Calculated properties

| Compound | Space group | System | Functional | Calculated direct gap E_g,dir [eV] | experiment |
|---|---|---|---|---|---|
| monoclinic Al₄AsSb₃ | Cm, #8 | (010)-plane biaxial strain: -1.5% | PBEsol | 0.703 | - |
| trigonal W₃MoSe₆Te₂ | P3m1, #156 | +1.5% biaxial strain parallel to (0001), zero out-of-plane strain | rev-vdW-DF2 | 1.000 | - |
| InAl3As4 | Pm | on the lattice of GaAl3As4 | PBE | 1.328 | - |
| monoclinic GeC₂O₆ | C2, #5 | - | vdW-DF-cx | 4.403 | - |
| cubic perovskite thallium cadmium trichloride | - | - | GW (G0W0@LDA) | 4.513 | - |
| cubic Zn₂C | Fm-3m, #225 | - | HSE06 | 0.843 | - |
| monoclinic Sc₂InAlN₄ | C2/m, #12 | under +1.5% shear between [100] and [010] | vdW-DF-cx | 1.829 | - |
| alpha-trisilicon tetranitride | - | (0001)-plane biaxial strain: +2% | PBE+D4 | 4.338 | unstrained Si3N4 (P31c): optical gap = 5.6 eV (powder, diffuse reflectance edge) |
| tetragonal SrAu₂O₄ | I4₁/a, #88 | - | r2SCAN | 1.908 | - |
| WMoSe₄ | - | two-dimensional crystal, in-plane strain: -1%, biaxial | HSE06 | 2.048 | - |
| tetragonal Cs₂LiInCl₆ | P4/mmm, #123 | +3.6% axial strain in the [110] direction | PBE+D3(BJ) | 1.169 | - |
| tetragonal Sc₂AlN₃ | I-4m2, #119 | - | GW (G0W0@PBE) | 3.497 | - |